Calculated properties

Al<sub>2</sub>O<sub>3</sub> (#166)
functional: r²SCAN
volume: 10.8 Å^3/atom
measured: Al2O3 (R-3c): volume 8.47 Å³/atom (diffraction)

OsMn<sub>2</sub>Tc (#123), double counting: fixed, kelvin: 600
functional: PBEsol+DMFT at 600 K with a fixed double counting, paramagnetic
gap in the paramagnetic DMFT spectral function: 0.0 eV
largest long-lived local moment along one axis in paramagnetic DMFT: 2.60 μ_B
largest DMFT instantaneous on-site magnetic moment (z component): 3.03 μ_B

GaMn<sub>2</sub>Mg (#139)
functional: r²SCAN
bulk elastic modulus: 71 GPa

La2Be2GeSi (P-6m2)
functional: r²SCAN
density: 5.32 g/cm^3
ΔE vs. competing phases: 6 meV/atom
cohesive energy per atom: 4.66 eV/atom
density of states at the Fermi level: 0.36 per eV per atom